r²SCAN+D3(BJ)-ATM+SOC predicts that cubic ordered Mo3Mg0.5Cd0.5 in Pm-3, no. 200 (1 + 1 superlattice) has a volume of 16 Å^3/atom. LAK gives cubic MgTiIrZn in F-43m, no. 216 (remark: doubtful: it includes the strain energy of another functional's geometry) a formation energy of -0.5 eV atom⁻¹. TPSS predicts that trigonal CsAlBiH in P3m1, no. 156 (remark: doubtful) has a harmonic mean of the directional hole effective masses of 0.108 m_e. MACE-MPA-0 (machine-learned potential) gives tetragonal Ca2Pd4SnGeSi2 in P4mm, no. 99 (1 + 1 superlattice) a formation energy of -0.7 eV atom⁻¹. HSE06 predicts that tetragonal SrPt3C in P4mm, no. 99 has a volume of 16 Å^3/atom. PBEsol predicts that orthorhombic Sr2La2CoRh in Amm2, no. 38 (1 + 1 superlattice) has a theoretical energy gap of 0.0 eV. PBEsol predicts that tetragonal LiLa2AuO2S2 in P-4m2, no. 115 (remark: doubtful) has a conduction-band effective mass of 0.33 m_e. r2SCAN predicts that rhombohedral V3Mo3RhGa in R-3, no. 148 (2 + 2 superlattice) has a density ρ of 8.884 g/cm3, a ⟨d_NN⟩ of 2.463 Å, a lattice constant a of 6.877 Å, a c-axis lattice parameter of 16.80 Å, a V–neighbour distance averaged over the 14 closest atoms of 2.816 Å and a Mo–neighbour distance averaged over the 14 closest atoms of 2.831 Å. As measured, USbTe (P4/nmm) has a volume of 28.15 Å³/atom (diffraction). MACE-MPA-0 (machine-learned potential) predicts that tetragonal USbTe in P4/nmm, no. 129 has a volume of 28 Å^3/atom. TM predicts that a 2D sheet of CrSCl (two layers, parallel, Cl over Cl) has a net spin moment of 1.0 μ_B/atom. r2SCAN gives orthorhombic La2Cu2Zn4SiGe in Pmm2, no. 25 (1 + 1 superlattice) a density ρ of 6.912 g/cm3, a ⟨d_NN⟩ of 2.629 Å, a lattice constant a of 4.204 Å, a lattice constant b of 4.231 Å, a c-axis lattice parameter of 10.36 Å and a Si–neighbour distance averaged over the 5 closest atoms of 2.468 Å. HLE17 gives γ′-TaCo3 an electronic density of states near the Fermi level (within about 0.4 eV) of 0.987 states/eV per atom.